{"formula": "NiSeTe", "sg": "P2₁3", "case": "under 5 GPa", "xc": "SOGGA", "cell volume per atom [Å³/atom]": 17.6}
{"formula": "Li₃SbO₄", "sg": "C2/m", "xc": "PBEsol", "remark": "without LO-TO splitting", "highest Γ-point phonon frequency [cm-1]": 685}
{"formula": "Nb-Co compound NbCo₂", "sg": "P6₃/mmc", "case": "uniaxial [0001] strain of -0.5%", "xc": "HSE06", "computed electronic band gap [eV]": 0.00, "experiment": "unstrained NbCo2 (MgCu2 type, Fd-3m): band gap 0 eV (a metal, no gap)"}
{"formula": "Sc-Ag compound ScAg₅", "sg": "C2/m", "case": "(010) plane strained biaxially by +1%", "xc": "HSEsol", "cell volume per atom [Å³/atom]": 17.5}
{"formula": "Fe-Co-Cu-Au compound Fe₂Co₂Cu₅Au₃", "sg": "Cm", "xc": "PBEsol", "ρ_calc [g/cm³]": 12.33, "average nearest-neighbor distance ⟨dNN⟩ [Å]": 2.475, "unit-cell parameter a [Å]": 7.050, "b lattice parameter [Å]": 7.758, "c-axis lattice parameter [Å]": 5.874, "β angle of the conventional unit cell [degrees]": 107.4}
{"formula": "Dy-Au-Pb compound DyAuPb", "sg": "F4̄3m", "xc": "MACE-MPA-0 (machine-learned potential)", "E_form [eV/atom]": -0.69}
{"formula": "FeGe2", "sg": "P4/mmm", "case": "spins alternating (001) planes", "xc": "WC", "maximum spin magnetic moment on a single atom [Bohr magnetons]": 0.137, "experiment": "FeGe2 (tetragonal Al2Cu type, I4/mcm): ordered moment 1.2 μB (for Fe)"}
{"formula": "CaPbHgO₂Cl₂", "sg": "Cm", "xc": "PBEsol", "cell volume per atom [Å³/atom]": 20.3}